compound, symmetry, case, functional, remark, result, measured
tetragonal TlTcO₄, -, -, HSE06, -, theoretical Eg (direct) 2.92 eV, -
"Sc-first Zr₃Si₅-on-Si stack (plane 2 Al occupancy 1/3, N_dop = 3 × 10²⁰ cm⁻³)", -, -, PBEsol, -, work of separation 2.73 J m⁻², -
orthorhombic Ba₂SiO₄, "Pnma, #62", -, r2SCAN, -, E_f -3.3 eV atom⁻¹, formation enthalpy -2284.9 kJ/mol (298 K)
BaSrPtBi, "F4̄3m, #216", -, r2SCAN, the magnetic order is undecided, magnetic moment per atom 0.1 μ_B/atom, -
Cs₂PdI₄, "P4/mmm, #123", -, HSE06, -, theoretical Eg (direct) 2.27 eV, -
"(111) facet of Cu (400 °C, 50 Pa)", -, -, RPBE, counted from water less hydrogen, ΔE_O 1.04 eV, -
"Si: the Si(001) surface with 1 B and 3 Ge added, and 1 Si removed, structure e29851", -, -, our DFT code (PBEsol), -, energy difference ΔE with respect to the starting configuration -0.83 eV, -
"HKMG stack (TiC metal, 1.8 nm HfO₂ high-k, 0.7 nm SiO₂ IL) with 1 Al at the cap plane, 2 N at the O plane and 4 Al at the contact plane", -, -, PBEsol, -, work of separation 6.25 J m⁻², -
In2BrCl, Fm-3m, -, r2SCAN+rVV10, -, volume 29 Å^3/atom, -
Bi₂MoO₆, "I4̄2m, #121", -, r2SCAN+U, -, volume 16 Å^3/atom, Bi2MoO6 (Pca21): volume 13.64 Å³/atom (diffraction)
LiTl₃Cl₆, "Fm3̄m, #225", -, r2SCAN+rVV10, -, crystallographic density Dx 5.38 g/cc; E_compound − E_competing phases 18 meV per atom; crystal binding energy relative to isolated atoms 2.95 eV atom⁻¹, -
Mg₂PoTe, "R3̄m, #166", (101̄7) surface plane, r2SCAN+rVV10, -, specific surface energy 0.4 J m⁻², -
Na3AsS4, Cmc21, "ion: Na, by: vacancy, directions: 3", "r2SCAN (on a learned potential's structures, which DFT didn't relax again where its forces were small, with any size correction from that potential's own relaxations)", -, activation barrier for sodium vacancy migration in three dimensions 0.05 eV, -
ordered BTe₀.₅Se₀.₅, "P3̄m1, #164", -, HSE06+D3, -, theoretical Eg (direct) 3.04 eV; crystallographic density Dx 5.33 g/cc, -
half-Heusler YPtSb, -, (110) surface plane, r2SCAN, -, specific surface energy 1.2 J m⁻², -
AgAlGeSe₄, "I4̄, #82", -, r2SCAN+rVV10, -, volume 25 Å^3/atom, -
Ir₃Ru/Ru(0001) surface at 10000 Pa and 160 °C, -, -, our DFT code (PBE), -, lowest swap energy with the first subsurface layer 0.31 eV; activation barrier for the O + H reaction 1.05 eV; common logarithm of the cleaning duration in seconds -1.41, -
AcPt2Si2, C2/m, (201) surface, r2SCAN, -, specific surface energy 1.2 J m⁻², -
CsSn₂BrCl₄, "I4/mcm, #140", -, r2SCAN+rVV10, -, crystallographic density Dx 3.89 g/cc; E_compound − E_competing phases 10 meV per atom; crystal binding energy relative to isolated atoms 3.27 eV atom⁻¹, -
half-Heusler HfNiSn, -, compare: mixture, BEEF-vdW against the same mixture, -, reaction energy for formation from competing phases with the BEEF-vdW functional -110 meV per atom, -
CsBaI₃, "Cmcm, #63", -, r2SCAN+rVV10, -, E_f -1.9 eV atom⁻¹, -
ThTeO₄, "Pca2₁, #29", -, r2SCAN+D4, -, magnetic moment per atom 0.0 μ_B/atom, -
Na2CuAg3, P63/mmc, -, r2SCAN, -, volume 19 Å^3/atom, -
CoBe, "Pm3̄m, #221", -, PBE, -, crystallographic density Dx 6.47 g/cc; E_compound − E_competing phases -110 meV per atom; crystal binding energy relative to isolated atoms 4.67 eV atom⁻¹; N(EF) 0.91 per eV per atom, density 6.307 g/cm³ (X-ray density)
"OV⁰ in 3C-SiC with cap Ge+Ge+Ge at (+0.3, +0.3, −2)% strain", -, -, r2SCAN with broken-symmetry determinants, -, E_singlet − E_triplet 0.20 eV, -
Nb₂TeSe₂O₁₂, "C2, #5", -, HSE06+D3, -, theoretical energy band gap 4.2 eV, -
Ca₂HgBr₆, "R3̄, #148", -, r2SCAN, -, DOS effective mass of electrons mde 0.93 m₀; effective electron mass mn* in the direction of lowest mass 1.03 m₀; electron effective mass in the heaviest direction 1.29 m₀; interband spacing to the next-higher band at the electron band edge 3.37 eV; density of states effective mass of holes mdh 13.98 m₀; effective hole mass mh* along the direction of smallest mass 2.81 m₀, -
Sr2Pt2Zn, Immm, -, PBE, -, volume 24 Å^3/atom, -
LaCuOS, "P4/nmm, #129", sodium-for-copper substitution (NaCu), "the study of a defect (r2SCAN, against HSE06's band edges)", -, mid-gap defect formation energy in the most favourable chemical-potential limit 0.76 eV, -
Na3TaTe4, I-43m, -, r2SCAN+rVV10, -, magnetic moment per atom 0.0 μ_B/atom, -
GaAs grown at 900 °C (anion share 0.53) with Be at a doping level of 10^20.46 cm⁻³, -, -, VASP (PBEsol), "in holes, at the solubility limit", log₁₀ of the upper limit on doping in cm⁻³ 20.79, -
GeO₂ with the LAU topology at 202 K and 1 bar, -, "binary Kr/Ar, y_Kr = 10%", VASP (PBE-TS), -, gas selectivity 17.9, -